Simulation summary

N12 run on C16H10ZnN4O2 in P-1 finished: hole mass (harmonic mean over directions) = 2.864 m_e
PBEsol run on monoclinic Sr₂SnH₈ (strontium tin hydride) in C2/m, monoclinic (remark: doubtful) finished: hole mass (harmonic mean over directions) = 3.353 m_e
r²SCAN+D3(BJ) run on monoclinic C₉H₃Cl₂NO₂S in C2/c, monoclinic, at 1.5 GPa (remark: doubtful) finished: hole mass (harmonic mean over directions) = 4.239 m_e
r²SCAN run on orthorhombic MgSiN₂ in Pna2₁, orthorhombic, -0.8% uniaxial strain along [001] finished: hole mass (harmonic mean over directions) = 1.388 m_e, energy relative to the unstrained cell = 0.694 meV/atom, uniaxial stress, positive in tension = -2.362 GPa
optB88-vdW run on Cd2Mg3S3Se2 in Imm2, -0.8% biaxial strain in the (010) plane finished: hole mass (harmonic mean over directions) = 0.500 m_e
GFN1-xTB (tight binding) run on orthorhombic ZrS₃ (zirconium sulfide) in Cmcm, orthorhombic, +1.5% uniaxial strain along [001], other dimensions held (remark: doubtful: it relaxed to a cell whose proportions differ from the given one's by over 8%) finished: hole mass (harmonic mean over directions) = 2.116 m_e, energy relative to the unstrained cell = 1.530 meV/atom, uniaxial stress, positive in tension = 1.696 GPa; vs observed: unstrained ZrS3 (P21/m): hole mass 0.87 m_e (along b, nano-ARPES)
r²SCAN run on orthorhombic RbNa₂P (rubidium sodium phosphide) in Pmmn, orthorhombic (remark: doubtful) finished: hole mass (harmonic mean over directions) = 1.330 m_e
r²SCAN+D3(BJ) run on SeOH2 in Pca21, at 3 GPa finished: hole mass (harmonic mean over directions) = 1.483 m_e
GLLB-SC run on monoclinic GaInRb₂As₂O in Cm, monoclinic, at 2 GPa (remark: doubtful) finished: hole mass (harmonic mean over directions) = 0.455 m_e
r²SCAN run on BAl3P2As2 in Cmm2 finished: hole mass (harmonic mean over directions) = 0.332 m_e
r²SCAN+D3(BJ)-ATM run on triclinic C₄H₁₂F₄O₂Se₂Sn₂ in P1̄, triclinic, +1.2% uniaxial strain along [100] finished: hole mass (harmonic mean over directions) = 2.292 m_e
r²SCAN run on C4H4N8O2 in P21/c, +1.2% uniaxial strain along [001] finished: hole mass (harmonic mean over directions) = 3.868 m_e
PBEsol run on monoclinic Mg₂SiO₄ in C2/m, monoclinic finished: hole mass (harmonic mean over directions) = 4.098 m_e, median energy of the optical transitions = 11.81 eV
rVV10 run on monoclinic C₁₄F₈S₂ in P2₁/c, monoclinic (remark: doubtful) finished: hole mass (harmonic mean over directions) = 8.674 m_e
mTASK run on K2SI3Br3 in Fmm2 (remark: doubtful) finished: hole mass (harmonic mean over directions) = 0.917 m_e
optB88-vdW run on monoclinic SrBaGe₂Se₄ in P2/m, monoclinic, on the lattice of BaSrSn2Se4 (remark: doubtful) finished: hole mass (harmonic mean over directions) = 0.613 m_e